Calculated properties

According to HSE06@PBE, HfF2I2 (space group Cmmm) (at 1.5 GPa) has a theoretical VBM–CBM gap of 2.65 eV.
At the RPBE level, tantalum nitride (TaN) (space group #189) (+0.8% [0001] uniaxial strain) shows a near-Fermi-level density of states (DOS, window half-width ≈ 0.2 eV) of 0.094 states/eV per atom.
At the PBEsol level, B$_4$N$_3$Sb (space group #25) shows a near-Fermi-level density of states (DOS, window half-width ≈ 0.2 eV) of 0.131 states/eV per atom.
According to PBEsol, Ag$_6$InSn (space group #123) (+2% [001] uniaxial strain) has a near-Fermi-level density of states (DOS, window half-width ≈ 0.2 eV) of 0.303 states/eV per atom, an E(ε) − E(0) of 0.715 meV atom⁻¹ and a uniaxial stress (+ tensile, − compressive) of 0.692 GPa.
According to EAM (force field), Mg2AuCu3 (space group R-3m) (+1.5% biaxial strain in the (0001) plane, other dimensions held) has an E(ε) − E(0) of 4.426 meV atom⁻¹ and an average in-plane stress (tensile positive) of 2.794 GPa.
At the AM05 level, face-centered cubic tantalum shows a near-Fermi-level density of states (DOS, window half-width ≈ 0.2 eV) of 1.190 states/eV per atom, a Fermi velocity averaged over the Fermi surface of 5.748 10⁵ m/s and an E − E$_{bcc}$ of 265.8 meV atom⁻¹.
According to SevenNet-l3i5 (machine-learned potential), Fe2ScIn3S8 (space group R-3m) (-0.75% biaxial strain in the (0001) plane) has an E(ε) − E(0) of 0.787 meV atom⁻¹ and an average in-plane stress (tensile positive) of -0.787 GPa.
At the PBEsol level, a 2D sheet of GaInSe$_3$ (uniaxial strain of +1% in the sheet plane, transverse to the shortest primitive vector) (remark: doubtful) shows an IP of 6.07 eV.
According to PBE, SnTe$_4$Ti (space group #164) has a near-Fermi-level density of states (DOS, window half-width ≈ 0.4 eV) of 0.571 states/eV per atom.
According to PET-OMat-S (machine-learned potential), ZrHfSi4 (space group F222) (remark: without LO-TO splitting) has an ω$_{max}$(Γ) of 353 cm^-1.
At the HSE06@PBE level, In2AlN3 (space group I-4m2) shows a theoretical VBM–CBM gap of 1.35 eV.
According to SevenNet-0 (machine-learned potential), ordered Cd$_{0.25}$Zn$_{0.75}$S$_{0.75}$Se$_{0.25}$ (space group #160) (+1% (0001) biaxial strain) has a mean atomic volume of 22.7 Å^3/atom.
At the PBE+D3(BJ) level, MoReS4 (space group P-6m2) (at 2 GPa) shows a near-Fermi-level density of states (DOS, window half-width ≈ 0.2 eV) of 0.515 states/eV per atom.
According to rev-vdW-DF2, MgO$_4$Sn$_3$ (space group #99) has a ΔE$_f$ of -1.69 eV/atom.
According to PBE, CsLiClBr (space group R3m) (at 0.5 GPa) has a mean atomic volume of 30.2 Å^3/atom.
According to r2SCAN, Ga2AlPAs2 (space group I-4m2) has a theoretical direct band gap of 1.842 eV.
As measured, FeV (Pm-3m) has a net moment of 0.41 μB/atom (roughly). At the LDA level, FeV (space group #221) shows a magnetic moment of 0.35 μB/atom.
At the PBE level, Ga3AlO6 (space group Cm) shows an electron band mass of 0.26 m0.
At the LDA level, O$_4$Pb$_3$Zn (space group #107) shows an electron band mass of 0.48 m0.
According to PBE, ordered Hf$_{0.5}$Zr$_{0.5}$O$_2$ (space group #88) (+1.5% (001) biaxial strain) has an E(ε) − E(0) of 8.487 meV atom⁻¹ and an average in-plane stress (tensile positive) of 7.760 GPa.
According to SevenNet-0 (machine-learned potential), ordered Ti$_2$Ga$_{0.5}$Al$_{0.5}$C (space group #187) has a ΔE$_f$ of -0.82 eV/atom.
According to PBE, a 2D sheet of cadmium chloride (CdCl$_2$) has a theoretical direct band gap of 3.889 eV.
According to r2SCAN, D024 HfPt$_3$ (space group #194) has a near-Fermi-level density of states (DOS, window half-width ≈ 0.4 eV) of 0.195 states/eV per atom.
According to r2SCAN, C$_3$Ge$_5$ (space group #215) has a modulus of rigidity (Hill average) of 107.5 GPa, a VRH Young's modulus of 255.6 GPa, a C11 of 246.7 GPa, a C12 of 81.93 GPa, a C44 of 128.4 GPa and an isotropic Poisson ratio (VRH) of 0.189.
Experiment gives unstrained KHF2 (I4/mcm) a volume of 13.68 Å³/atom (diffraction). According to LDA, potassium bifluoride (KHF$_2$) (space group #140) (-1.2% (110) biaxial strain) has a mean atomic volume of 11.9 Å^3/atom.
According to PBEsol, Hf3Ti3NiAl2 (space group Amm2) has a mass per unit volume of 8.345 g/cc, a mean nearest-neighbor separation of 2.657 Å, a unit cell dimension a of 3.169 Å, a cell length b of 13.13 Å, a c lattice constant of 7.570 Å and a mean bond length between the Ni site and its 11 nearest neighbours of 2.770 Å.
According to MACE-MPA-0 (machine-learned potential), LiMgPdSn (space group #216) has a softest optical mode frequency at q = 0 (negative if unstable) of 120.9 cm^-1.
Measurements on Cd0.25Zn0.75S (alloy, P63mc) find a band gap of 3.2 eV (film, optical absorption). At the PBE level, CdZn3S4 (space group Pm) shows a theoretical direct band gap of 1.817 eV.
At the PBEsol level, Ge2BiSb3Te4Se4 (space group Cm) shows a theoretical VBM–CBM gap of 0.00 eV.
According to PBE, Co$_5$NiPd (space group #8) (+2% biaxial strain parallel to (001), zero out-of-plane strain) has a mean nearest-neighbor separation of 2.489 Å, a shortest Pd nearest-neighbour distance of 2.593 Å and a maximum distance from Pd to its first-shell neighbors of 2.648 Å.
At the r2SCAN level, indium monosulfide (InS) (space group #140) (+0.75% [110] uniaxial strain) shows an E(ε) − E(0) of 0.118 meV atom⁻¹ and a uniaxial stress (+ tensile, − compressive) of 0.232 GPa.
At the PBEsol level, BeCd$_4$Se$_2$Te$_3$ (space group #44) shows a mass per unit volume of 5.681 g/cc, a mean nearest-neighbor separation of 2.628 Å, a unit cell dimension a of 4.329 Å, a cell length b of 4.329 Å, a c lattice constant of 31.18 Å and a mean bond length between the Be site and its 4 nearest neighbours of 2.506 Å.